DFT results

vdW-DF-C09 gives cubic S [No. 221] ([111] axis strained uniaxially by +1.5%) (remark: doubtful: the k-mesh, or the interpolation on it, may be too coarse) a mean atomic volume of 16.9 Å^3/atom. Experimentally, unstrained S (Fddd) has a volume of 25.32 Å³/atom (diffraction). LDA gives orthorhombic Hg2Te3Zn [No. 44] ((010) biaxial strain, ε = +0.75%) a mean atomic volume of 31.3 Å^3/atom. PBEsol predicts that orthorhombic HfN2Ti [No. 59] has a mean atomic volume of 10.4 Å^3/atom. PBEsol gives monoclinic HfS2Se2Sn [No. 8] ((001) biaxial strain, ε = +0.8%) a mean atomic volume of 24.6 Å^3/atom. MACE-MPA-0 (machine-learned potential) predicts that Ga2PAs [Cm] has a mean atomic volume of 22.2 Å^3/atom. rigid-ion Morse (force field) gives MgZn2O3 [P3m1] (P3m1 order with 17% unlike pairs) a mean atomic volume of 11.8 Å^3/atom. r2SCAN gives trigonal CdHfMoO6 [No. 149] a mean atomic volume of 12.8 Å^3/atom. r2SCAN predicts that cubic B6La [No. 221] ([001] axis strained uniaxially by +1.5%) has a mean atomic volume of 10.4 Å^3/atom. In experiments on unstrained B6La (Pm-3m), the volume is 10.26 Å³/atom (diffraction). rigid-ion Morse (force field) gives anatase-type O2Sn a mean atomic volume of 13.2 Å^3/atom. Experiment gives O2Sn (P42/mnm) a volume of 11.92 Å³/atom (diffraction). CHGNet 0.3.0 (machine-learned potential) gives rock-salt AsLa [No. 225] ((001) biaxial strain, ε = -1.2%) a mean atomic volume of 28.8 Å^3/atom. As measured, unstrained AsLa (Fm-3m) has a volume of 29.09 Å³/atom (diffraction). PBEsol predicts that tetragonal Cu3Te2 [No. 99] ((001) biaxial strain, ε = +3%) has a mean atomic volume of 19.4 Å^3/atom. PBE predicts that trigonal GaGeHPb [No. 156] has a mean atomic volume of 19.6 Å^3/atom. PET-OMAD-S+D3(BJ) (machine-learned potential) gives hexagonal GaInTe2 [No. 187] ((0001) biaxial strain, ε = +0.8%) a mean atomic volume of 30.7 Å^3/atom. PBE gives 10H-ZnS [P63mc] (+2.4% uniaxial strain along [0001]) a mean atomic volume of 20.4 Å^3/atom. When unstrained ZnS (10-layer polytype, P63mc) is measured, the volume is 19.76 Å³/atom (diffraction). WC gives fluorite-type CoSi2 [No. 225] ([111] axis strained uniaxially by -3%) a mean atomic volume of 12.5 Å^3/atom. In the lab, unstrained CoSi2 (Fm-3m) shows a volume of 12.87 Å³/atom (diffraction). PET-MAD-S 1.6 (machine-learned potential) predicts that trigonal GeSiSn [No. 156] ([0001] axis strained uniaxially by +2.4%) has a mean atomic volume of 26.2 Å^3/atom. PBE gives tetragonal La2LiNiSb4 [No. 115] ((100) biaxial strain, ε = -1%) a mean atomic volume of 24.8 Å^3/atom. PBE+D4 predicts that tetragonal BrCl3Cs2Rb2 [No. 99] ((100) biaxial strain, ε = +1.6%) has a mean atomic volume of 36.0 Å^3/atom. MACE-MPA-0 (machine-learned potential) gives SrCaAl4Si4 [P2/m] (-3% biaxial strain in the (001) plane) a mean atomic volume of 21.1 Å^3/atom. SevenNet-l3i5 (machine-learned potential) predicts that trigonal C2SiSn [No. 156] (P3m1 chemical order, 25% hetero-pairs) has a mean atomic volume of 13.2 Å^3/atom. AM05+U gives tetragonal O3SrTi ((001) biaxial strain, ε = -2%) a mean atomic volume of 11.7 Å^3/atom. As measured, unstrained O3SrTi (I4/mcm) has a volume of 11.84 Å³/atom (diffraction). PBE gives Ru3RhCo2Al6 [Cm] (-1.2% biaxial strain in the (001) plane) a mean atomic volume of 12.7 Å^3/atom. LDA predicts that trigonal BN3Sc2 [No. 164] has a mean atomic volume of 9.0 Å^3/atom. rigid-ion Morse (force field) predicts that Si2GeO6 [C2] has a mean atomic volume of 13.7 Å^3/atom.